First-principles data

orthorhombic TaW₂(0 0 1) surface (Fmmm), d_slab = 6.7 Å by EAM (force field) -> surface energy γ 2.52 J/m²
orthorhombic ordered In₀.₇₅Al₀.₂₅P₀.₇₅Sb₀.₂₅ (Pmm2) by DFT (PBEsol) -> harmonic mean of the directional hole effective masses 0.109 m_e
hexagonal ZrNbN₂(11-20) surface (P-6m2), d_slab = 7.6 Å by DFT (PBEsol) -> mean NN distance 2.115 Å, slab thickness d between the centres of the outermost atoms 6.118 Å, shortest interatomic distance 2.014 Å
double perovskite Sr₂ZnMoO₆ (I4/m) by r2SCAN+D3(BJ)-ATM -> theoretical width of the largest electronic gap close to EF 2.496 eV, theoretical E_gap (HOMO-LUMO) 2.496 eV [expt.: band gap 2.7 eV (powder, diffuse reflectance)]
Ba2LaTaO6 (C2/m), (010) surface, 9.1 Å film by DFT (PBEsol) -> mean NN distance 2.141 Å, slab thickness d between the centres of the outermost atoms 8.487 Å, shortest interatomic distance 1.864 Å
HfSnMoS₆, Sb_Sn defect in a sheet, sublattice concentration 1/4 by DFT (r2SCAN) (remark: doubtful) -> WF 5.96 eV
WMoO6 (Amm2), sheet, 1 layer by DFT (PBE) (remark: doubtful) -> WF 7.95 eV
trigonal WSiC₂ (P3m1), N_C defect (next to 4 Si), sublattice concentration 1/16 by LAK -> DOS within ~0.4 eV of EF 0.325 states/eV per atom
trigonal CoAuCu₂Sn₄ (P3m1) by DFT (r2SCAN) -> DOS within ~0.4 eV of EF 0.439 states/eV per atom
rhombohedral GaAlNAs(11-20) surface (R3m), d_slab = 7.1 Å by DFT (PBE) -> ionization potential 4.84 eV
Cu3AlIn2O6 (C2/m), (010) surface, 9.5 Å film by DFT (PBEsol) -> surface energy γ 1.09 J/m²
trigonal ordered WS₁.₅Se₀.₅ (P3m1), P_S defect (site 1 of 3), with 16.7% phosphorus by DFT-LDA -> theoretical E_gap (HOMO-LUMO) 0.000 eV
monoclinic ordered Si₀.₅Ge₂.₅N₄ (Pm), Bi_Ge defect (site 5 of 5), sublattice concentration 1/10 by DFT (r2SCAN) -> lattice constant a 8.073 Å, b 3.100 Å, c-axis length 8.102 Å, average nearest-neighbor distance at the 4-coordinate dopant site 2.137 Å, volume change per atom 4.886 %
tetragonal Co₂NiSi₆(1 0 0) surface (I4/mmm), d_slab = 7.6 Å by DFT (r2SCAN) -> DOS within ~0.2 eV of EF 0.515 states/eV per atom
tetragonal Ca₃H₂I₄(1 0 0) surface (I4/mmm), d_slab = 13.4 Å by DFT (r2SCAN) -> slab thickness d between the centres of the outermost atoms 13.40 Å, shortest interatomic distance 2.109 Å
tetragonal MnCuCdAl(1 1 0) surface (P4mm), d_slab = 8.0 Å by DFT (PBEsol) -> DOS within ~0.2 eV of EF 0.569 states/eV per atom, spin polarisation in the vicinity of the Fermi level -23.55 %, highest spin magnetic moment among all atomic sites 3.276 Bohr magnetons